| Formula | Space group | Case | Functional | Remark | Result | experiment |
|---|---|---|---|---|---|---|
| Ti$_2$GaN (titanium gallium nitride) | R3m | - | hybrid DFT (HSE06) | - | electronic density of states near the Fermi level (within about 0.2 eV) 0.325 states/eV per atom; mean Fermi velocity ⟨v$_F$⟩ 4.650 10⁵ m/s | - |
| AgZnAsO$_4$ | I-4 | - | TASK | - | m$_e$* 0.40 m_e | - |
| MgAs$_4$ (magnesium arsenide) | P2$_1$/c | - | BEEF-vdW | - | atomic volume 24.4 A^3/atom | MgAs4 (P41212): volume = 22.91 Å³/atom (diffraction) |
| Cs$_4$Si$_2$AsP$_3$ | Cm | - | DFT (PBEsol) | - | atomic volume 32.7 A^3/atom | - |
| AuCuSi (gold copper silicide) | F-43m | - | SCAN+rVV10 | - | electronic density of states near the Fermi level (within about 0.2 eV) 0.335 states/eV per atom; mean Fermi velocity ⟨v$_F$⟩ 11.79 10⁵ m/s | - |
| Sc$_3$BiSe$_4$Cl$_4$ | Cm | - | rVV10 | - | enthalpy of formation -1.63 eV/atom | - |
| Ti$_2$NbV$_3$N$_6$ (titanium niobium vanadium nitride) | R3 | - | r2SCAN+SOC | - | enthalpy of formation -1.32 eV/atom | - |
| stibnite antimony trisulfide | Pnma | - | DFT (LDA) | - | computed lowest direct band-gap energy E$_{dir}$ 1.271 eV | smallest direct gap = 1.72 eV (single crystal, direct, optical absorption) |
| Nb$_2$S (niobium sulfide) | P4/nmm | - | rev-vdW-DF2 | - | electronic density of states near the Fermi level (within about 0.2 eV) 0.666 states/eV per atom | - |
| HfPb$_2$GeO$_8$ | Immm | - | DFT (r2SCAN) | without LO-TO splitting | highest optical phonon frequency at Γ 761 1/cm | - |
| Sr-Sc-Pt-Ga compound SrScPt$_2$Ga$_2$ | P-3m1 | - | PET-MAD-S 1.6 (machine-learned potential) | - | enthalpy of formation -1.05 eV/atom | - |
| RbInO$_2$ (rubidium indium oxide) | R-3m | -1.5% axial strain in the [0001] direction | DFT (r2SCAN) | - | elastic strain energy 1.920 meV per atom; tension-positive uniaxial stress -2.424 GPa | - |
| HfPtGe$_2$ (hafnium platinum germanide) | P4/nmm | - | DFT (LDA) | - | enthalpy of formation -0.63 eV/atom | - |
| Ga$_6$AlAsSb$_6$ | Imm2 | -1% axial strain in the [100] direction | hybrid DFT (HSE06) | - | computed band gap 0.86 eV | - |
| Sr$_3$CaSiGeO$_8$ | C2 | - | vdW-DF-cx | doubtful: it includes the strain energy of another functional's geometry | enthalpy of formation -2.92 eV/atom | - |
| ZrS2 | R-3m | -3% biaxial strain in the (0001) plane | r2SCAN+D3(BJ) | - | lattice parameter along the a axis 3.564 Å; unit-cell edge length c 18.18 Å; theoretical density 3.870 g/cc; nearest-neighbor distance averaged over all atoms 2.540 Å; smallest first-neighbour distance of sulfur 2.540 Å; maximum first-shell bond length around sulfur 2.540 Å | unstrained ZrS2 (P-3m1): density = 3.82 g/cm³ (pycnometry) |
| CaMn$_2$As$_2$ (calcium manganese arsenide) | P2$_1$/m | - | DFT (r2SCAN) | doubtful | lowest zone-centre optic mode frequency (negative when imaginary) 80.63 1/cm | - |
| half-Heusler ZrIrSb | - | - | DFT (LDA) | - | atomic volume 20.2 A^3/atom | - |
| TaNiCuSi$_2$ (tantalum nickel copper silicide) | I-4m2 | - | SG4 | - | incompressibility 204 GPa | - |
| In3Te4 | R-3m | +0.75% uniaxial strain along [1-100] | HSE06+D3(BJ) | - | computed band gap 0.00 eV | - |
| Sr$_2$SnO$_2$SeS | Cm | +1% biaxial strain in (100), no Poisson relaxation | DFT (r2SCAN) | - | elastic strain energy 1.797 meV per atom; mean in-plane stress σ$_∥$ (positive = tensile) 1.349 GPa | - |
| WRu3Si4 | R3 | on the lattice of WRu3Ge4 | DFT (PBEsol) | - | electronic density of states near the Fermi level (within about 0.2 eV) 0.653 states/eV per atom | - |
| ZrTi$_4$VN$_6$ (zirconium titanium vanadium nitride) | R3 | - | DFT (r2SCAN) | - | enthalpy of formation -1.69 eV/atom | - |
| InSbTe$_4$ | C2/m | - | TM | - | electronic density of states near the Fermi level (within about 0.2 eV) 0.572 states/eV per atom | - |
| Ca-Ni-Sn compound CaNiSn$_3$ | I4mm | - | hybrid DFT (HSE06) | - | incompressibility 66 GPa | - |
| Ba-Ca-Zn-Al compound BaCaZn$_2$Al$_2$ | P-3m1 | - | hybrid DFT (HSE06) | without LO-TO splitting | highest optical phonon frequency at Γ 264 1/cm | - |
| MgHgGe$_2$As$_4$ | I-4 | +1.2% axial strain in the [001] direction | DFT (PBEsol) | - | computed band gap 0.00 eV | - |
| Li$_2$Al$_2$SSe$_3$ | C2 | - | DSH | - | computed lowest direct band-gap energy E$_{dir}$ 4.875 eV | - |
| RbMgSbBr$_6$ | P312 | - | r2SCAN+D3(BJ)-ATM | without LO-TO splitting | highest optical phonon frequency at Γ 247 1/cm | - |
| LaMnSbO$_6$ | P312 | -2% (10-10) biaxial strain | hybrid DFT (HSE06) | - | unit-cell edge length c 5.111 Å; theoretical density 5.930 g/cc; nearest-neighbor distance averaged over all atoms 1.954 Å; smallest first-neighbour distance of lanthanum 2.401 Å; maximum first-shell bond length around lanthanum 2.446 Å; strain along the (10-10) plane normal 1.692 % | - |
| Mn-Cu-Ga compound MnCu$_2$Ga | Fm-3m | - | DFT (r2SCAN) | - | lowest zone-centre optic mode frequency (negative when imaginary) 146.1 1/cm | - |
| potassium lanthanum sulfide | R-3m | +1.5% axial strain in the [1-100] direction | DFT (r2SCAN) | - | lattice parameter along the a axis 4.336 Å; unit-cell edge length c 21.85 Å; theoretical density 3.422 g/cc; nearest-neighbor distance averaged over all atoms 3.003 Å; smallest first-neighbour distance of sulfur 2.917 Å; maximum first-shell bond length around sulfur 3.282 Å | unstrained KLaS2 (R-3m): a = 4.265, c = 21.929 Å (300 K, diffraction) |